DFT results

compound  symmetry  system  theory  remark  result  experiment
Mg$_2$O$_3$Zn  P$\bar{3}$m1  -  HSE06@PBE  -  theoretical smallest direct gap 5.086 eV  -
Mg$_3$O$_4$Zn  P3m1  (11$\bar{2}$0) plane strained biaxially by +1.5%  PBE  -  effective mass of electrons 0.29 m_0  -
GeInGaS4  I-4m2  -  PBE  -  ρ$_{calc}$ 4.410 g/cm3; mean distance to the closest neighbouring atom 2.487 Å; unit-cell edge length a 5.365 Å; cell length c 10.08 Å; average In-site bond length (6 nearest neighbors) 2.632 Å  -
SSe$_3$W$_2$  -  two-dimensional (2D) nanosheet, uniaxially strained in-plane by +1.6%, normal to a shortest lattice vector  PBEsol  doubtful  electron affinity χ 3.82 eV  -
zinc metasilicate  R32  ε_[0001] = +3.6%, uniaxial  rigid-ion Morse (force field)  -  mean atomic volume 9.2 Å3/atom  unstrained ZnSiO3 (C2/c): volume = 11.05 Å³/atom (diffraction)
GaN$_2$Sc  P4/mmm  under an applied pressure of 6 GPa  SevenNet-0 (machine-learned potential)  -  bulk modulus B 246 GPa  -
MoO$_4$W  -  two-dimensional (2D) nanosheet  r2SCAN+rVV10  -  IP 6.83 eV  -
nickel monosilicide  F$\bar{4}$3m  under an applied pressure of 12 GPa  PBEsol  -  mean atomic volume 15.0 Å3/atom  NiSi (Pnma) at ambient pressure: volume = 12.09 Å³/atom (diffraction)
cubic mercury(II) telluride  F$\bar{4}$3m  -  revPBE+D3(BJ)  -  mean atomic volume 34.8 Å3/atom  volume = 34.01 Å³/atom (diffraction)
LiNa$_5$S$_6$  Amm2  under an applied pressure of 0.5 GPa  HSE06@PBE  -  theoretical band gap 1.77 eV  -
Ba2CuTeO6  I4/mmm  -  PBE+D4  -  max. atomic spin moment m$_s$ 0.728 μ_B  -
C$_2$SiTi  P6$_3$mc  (0001) plane strained biaxially by -3%  PBE  -  theoretical band gap 0.65 eV  -
CGeSn$_2$  P$\bar{4}$m2  -  PBEsol  -  speed of sound (shear waves, polycrystal) 2.477 km s⁻¹; Θ$_D$ (elastic) 295.2 K  -
Ge$_7$Sn$_3$  R3m  -  GFN1-xTB (tight binding)  -  stiffness matrix element C44 19.43 GPa; Poisson's ratio (Voigt–Reuss–Hill average) 0.353; calculated Vickers hardness (empirical relation) 2.990 GPa; isotropic aggregate V$_P$ 4.028 km s⁻¹; speed of sound (shear waves, polycrystal) 1.920 km s⁻¹; Θ$_D$ (elastic) 215.1 K  -
AsEuGaRu$_2$  I4mm  (001) plane strained biaxially by -0.75%  PBE  -  out-of-plane strain ε$_⊥$ for the (001) orientation 0.834 %  -
diamond-cubic germanium  Fd$\bar{3}$m  -  LDA  -  mean atomic volume 22.8 Å3/atom  volume = 22.63 Å³/atom (diffraction)
α-FeSO4  Cmcm  spins ferromagnetic  HSE06  -  theoretical band gap 3.87 eV  -
BiMn$_6$Sn  P$\bar{6}$m2  ε$_{biax}$ = -3% in the (11$\bar{2}$0) plane, all other strains zero  PBE  -  net magnetic moment μ 1.22 μ_B/atom  -
barium aluminum tantalate  Fm$\bar{3}$m  -  MACE-MPA-0 (machine-learned potential)  -  G$_{VRH}$ 93.41 GPa; E$_{VRH}$ 234.6 GPa; stiffness matrix element C11 240.8 GPa; stiffness matrix element C12 119.7 GPa; stiffness matrix element C44 125.0 GPa; Poisson's ratio (Voigt–Reuss–Hill average) 0.256  -
S$_8$W$_3$Zr  Pmm2  -  GFN1-xTB (tight binding)  doubtful: it relaxed to a cell whose proportions differ from the given one's by over 8%  bulk modulus B 59 GPa  -
Li$_2$NO$_2$P  Cmc2$_1$  -  HSE06@PBE  -  theoretical band gap 7.45 eV  -
chromium monoantimonide  Pnma  under an applied pressure of 10 GPa  r²SCAN  -  density of electronic states g(E) within roughly 0.2 eV on either side of the Fermi level 0.327 states/eV per atom; spin polarisation near the Fermi level -19.49 %; max. atomic spin moment m$_s$ 2.677 μ_B  CrSb (hexagonal, P63/mmc) at ambient pressure: ordered moment = 2.7 μB (for Cr, neutron diffraction)
alpha-trigermanium tetranitride  -  ε_[0001] = +3.6%, uniaxial  HSE06@PBE  -  theoretical smallest direct gap 3.691 eV  -
HfO$_6$PbSnTi  F$\bar{4}$3m  -  HSE03  doubtful: the step to a band edge, which was taken from another method's bands, may not hold here  theoretical smallest direct gap 3.217 eV  -